Al₂YAsSe₆ in P1 by r2SCAN+rVV10 => cell volume per atom 27 Å³ per atom
brookite TiO2 in Pbca by DFT-r2SCAN => cell volume per atom 11 Å³ per atom [experimental value: volume 10.72 Å³/atom (diffraction)]
PdSrN in P4₂/mmc by DFT-r2SCAN => ρ_calc 6.15 g/cm^3, decomposition energy (negative if stable) 43 meV atom⁻¹, D(EF) 0.40 per eV per atom
Ni₂MgH₃ in I4/mmm by DFT-r2SCAN => cell volume per atom 8 Å³ per atom
YNaP₂O₇ in P2₁ by DFT-HSE06 => theoretical smallest direct gap 7.03 eV
ZrGeF₆ in R3 by DFT-r2SCAN => theoretical band-gap energy 5.5 eV
Lu2Cu2SeS3 in P3m1 by r2SCAN, averaged at 300 K => direction-averaged hole mass 0.57 m0
LaPt2B2C in I4/mmm by derived from r2SCAN and from Eliashberg theory (on PBEsol's linear response) => thermodynamic critical field μ₀H_c(T = 0 K) 56 mT
half-Heusler BiNiMg by DFT-r2SCAN => net magnetization 0.0 μB per atom
cubic Sc₂O₃ by DFT-r2SCAN (remark: without LO-TO splitting) => ω_max(Γ) 667 cm-1 [experimental value: highest zone-centre phonon 669 cm⁻¹ (powder, Raman)]
cubic perovskite BaLiH₃ by the Bethe-Salpeter equation (on r2SCAN's bands) => Eb^BSE (lowest singlet exciton) 0.188 eV, E(first bright exciton) − E(S1) 0.000 meV, total oscillator strength f_tot of the first bright exciton 1.17 per nm³, oscillator strength of the first bright exciton along its strongest polarization direction 1.2 per nm³, singlet–triplet energy gap ΔEST 25.2 meV
SnRb₂O₂ in P2₁2₁2₁ by an independent-particle absorption spectrum (r2SCAN+rVV10, shifted to HSE06's gap) => refractive-index anisotropy at 589 nm 0.107, index of refraction at 589 nm 2.02, theoretical absorption onset offset E_onset − Eg 0.00 eV